Calculated properties

Crystal & Space group & Functional & Result & measured \\
\hline
LaCuOSe & P4/nmm & hybrid DFT (HSE06) & calculated smallest valence-to-conduction band separation at the same k-point 2.69 eV; crystallographic density D$_{x}$ 6.77 g/cm³; ΔE vs. competing phases -76 meV atom⁻¹ & band gap = 2.82 eV \\
Cr$_{2}$NiO$_{4}$ & Imma & DFT (r2SCAN) & ΔH$_{f}$ -2.05 eV/atom & Cr2NiO4 (phase not stated): formation enthalpy = -328.42 kcal/mol (298 K) \\